NaLi$_{2}$F$_{3}$ (space group P2/m, no. 10)
functional: PBEsol
remark: doubtful
harmonic average of the effective mass of holes over crystal directions: 2.507 m_e

WNbS2Se2 (space group P3m1), +0.8% biaxial strain in the (0001) plane
functional: PBE+D3(BJ)
length of lattice vector a: 3.314 angstrom
lattice constant c: 12.31 angstrom
D$_{calc}$: 7.073 g/cm3
average nearest-neighbor distance: 2.484 angstrom
shortest W nearest-neighbour distance: 2.431 angstrom
maximum first-shell bond length around tungsten: 2.551 angstrom

ZrTiSnTe$_{6}$, 2D sheet
functional: LDA
work function: 5.28 eV

ScVBr$_{6}$ (space group P$\bar{3}$1m, no. 162), uniaxial strain ε = -1% along [1$\bar{1}$00]
functional: optB88-vdW
magnetic moment: 0.25 μB per atom

TiMoH (space group Cm, no. 8), under biaxial strain of -0.8% in the (100) plane
functional: MACE-MPA-0 (machine-learned potential)
mean atomic volume: 11.5 Å³ per atom

ordered Zr$_{0.5}$Ti$_{0.5}$O$_{2}$ (space group P$\bar{4}$m2, no. 115)
functional: r2SCAN0
theoretical E$_{g}$: 4.98 eV
experiment: Zr0.5Ti0.5O2 (alloy, Pbcn): band gap 3.65 eV (diffuse reflectance at room temperature)

Ga$_{2}$AlSbAs$_{2}$ (space group P3m1, no. 156), uniaxial strain ε = -3% along [11$\bar{2}$0]
functional: HSEsol
remark: doubtful: the step to a band edge, which was taken from another method's bands, may not hold here
theoretical E$_{g}$: 0.00 eV

C11b Hf$_{2}$Cu, under biaxial strain of -0.8% in the (001) plane
functional: r2SCAN
mean atomic volume: 18.4 Å³ per atom
experiment: unstrained Hf2Cu (I4/mmm): volume 18.64 Å³/atom (diffraction)

beta-Si3N4 (space group P63/m), +2% uniaxial strain along [0001]
functional: PET-OMat-S (machine-learned potential)
mean atomic volume: 10.7 Å³ per atom
experiment: unstrained Si3N4 (P63/m): volume 10.39 Å³/atom (200 K, diffraction)

ordered WS$_{1.25}$Se$_{0.75}$ (space group Cm, no. 8), +3% (100) biaxial strain, out-of-plane dimension fixed
functional: PBE+D3(BJ)
energy relative to the unstrained structure: 26.43 meV per atom
avg. in-plane stress (+ = tension): 7.396 GPa

LuGaAl2O6 (space group R3)
functional: MACE-MPA-0 (machine-learned potential)
lowest zone-center optical phonon frequency (negative if imaginary): 156.5 1/cm

ordered Mg$_{0.5}$Cd$_{0.5}$S$_{0.25}$Se$_{0.25}$Te$_{0.5}$ (space group Pmm2, no. 25), under biaxial strain of -1% in the (001) plane
functional: r2SCAN
maximum first-shell bond length around magnesium: 2.770 angstrom
strain component in the direction normal to (001): 1.440 %